DFT results

According to PBEsol, ZrNb3C2N2(110) surface in P4/mmm (film thickness 8.9 Å) has a work function of 3.22 eV.
At the HSE06 level, RbAgZnS2 in Cmme shows a calculated bandgap of 2.91 eV. When RbAgZnS2 (alloy, I4/mmm) is measured, the band gap is 2.05 eV (UV-vis diffuse reflectance).
At the optPBE-vdW level, TiCuSn4(101) surface in P4/mcc (film thickness 8.4 Å) shows a work function of 4.30 eV.
According to r2SCAN+D3(BJ)-ATM, RhZn2Al6(10-10) surface in P-62m (film thickness 18.4 Å) has a work function of 4.52 eV.
At the r2SCAN+D3(BJ) level, a gold atom occupying a tellurium lattice site (6-fold site) in Te4O9 in R-3 (1 out of 8) (remark: doubtful) shows a cell parameter a of 9.334 Å, a doped-site bond distance d_avg, averaged over the 6 nearest neighbours of 2.007 Å and a change in average atomic volume of -0.844 %.
At the HISS level, the (100) surface of BaCrS2 in P4/nmm (9.1 Å film) (remark: doubtful) shows an electron affinity (EA) of 2.40 eV.
At the r2SCAN+rVV10 level, TaCo8 in I4/mmm shows a formation energy per atom of 0.01 eV atom⁻¹.
At the PBEsol level, lanthanum at a substitutional site (14-fold site) in W in Pm-3n (1 out of 32) shows a near-Fermi-level density of states (DOS, window half-width ≈ 0.4 eV) of 0.552 states/eV per atom.
According to PET-MAD-S 1.6 (machine-learned potential), Hg substituting for Cd in NaCdSb in P4/nmm (1 in 8) has an energy of substitution of 0.55 eV.
At the PET-OMat-S (machine-learned potential) level, Ag14MnAu in P-1 shows an aggregate shear-wave velocity VS of 1.488 km s⁻¹ and a Debye temperature derived from elastic moduli of 191.9 K.
According to AM05, an iridium atom occupying an aluminum lattice site in cubic AlAs (1 out of 27) has a calculated electronic gap between occupied and empty levels of 0.000 eV.
According to HSE03, a phosphorus atom occupying a nitrogen lattice site (5-fold site) in CsLi2H6N3 in Cmcm (1 out of 12) has a calculated largest gap near EF of 3.286 eV and a calculated electronic gap between occupied and empty levels of 3.286 eV.